SOGGA gives MgCdO2 (P4/nmm) a volume of 11.4 Å³/atom.

r2SCAN+D3(BJ) gives NbMo3S7Se (P3m1) a volume of 18.6 Å³/atom.

PBEsol predicts that BaCaMg4Bi4 (Cmme) has a volume of 30.2 Å³/atom.

r²SCAN gives B3AlSb4 (Amm2) a volume of 21.0 Å³/atom.

r²SCAN predicts that scandium digermanide (Cmcm) (biaxial ε_∥ = -0.8%, (001) plane) has a volume of 18.2 Å³/atom.

LDA predicts that rock salt tantalum monocarbide (Fm-3m) has a volume of 10.7 Å³/atom. Experimentally, it has a volume of 11.04 Å³/atom (diffraction).

r²SCAN gives Cd2LaPt (Cmcm) a volume of 23.3 Å³/atom.

PBEsol predicts that Li2Ti3TaO8 (P4332) has a volume of 10.7 Å³/atom.

rev-vdW-DF2 gives Ru2O2BrCl3 (C2) a volume of 18.9 Å³/atom.

PET-OMat-S (machine-learned potential) gives FeSnAl (I4mm) a volume of 16.0 Å³/atom.

r²SCAN predicts that CsPdO6Br (P312) (biaxial ε_∥ = +2.25%, (11-20) plane) has a volume of 17.0 Å³/atom.

AM05 predicts that Ge2TeS3 (C2) (ε_[010] = +1%, uniaxial) has a volume of 28.1 Å³/atom.

PBEsol+D3 predicts that BaCaCd4As4 (Cmmm) has a volume of 23.7 Å³/atom.

HSE06 predicts that TaMo3Rh2Co2 (Fmm2) has a volume of 13.7 Å³/atom.

rev-vdW-DF2 gives ZrNb3Se8 (R-3m) (biaxial ε_∥ = +2.4%, (0001) plane) a volume of 23.8 Å³/atom.

r²SCAN gives FeSi5 (I4/mcm) (biaxial ε_∥ = -3%, (001) plane) a volume of 12.3 Å³/atom.

MACE-MPA-0 (machine-learned potential) predicts that SrCoCuGa2 (P4/mmm) has a volume of 19.9 Å³/atom.

r2SCAN+D3(BJ) predicts that TiSn4S8Se2 (C2/m) has a volume of 23.0 Å³/atom.

WC predicts that AlYAu2 (Fm-3m) has a volume of 19.2 Å³/atom.

r2SCAN+rVV10 gives RhTeBr (R3m) a volume of 25.3 Å³/atom.

PBEsol gives L12 TiPd3 (biaxial ε_∥ = -1%, (111) plane) a volume of 14.2 Å³/atom. In the lab, unstrained TiPd3 (Pm-3m) shows a volume of 13.94 Å³/atom (diffraction).

PET-OMat-S (machine-learned potential) predicts that SrAu4Sn (F-43m) has a volume of 22.2 Å³/atom.

r²SCAN gives Mg2GeSiO6 (Cc) a volume of 10.5 Å³/atom.

PBEsol predicts that Ti2Pd3NiGe3 (Amm2) (biaxial ε_∥ = +1.5%, (001) plane) has a volume of 15.1 Å³/atom.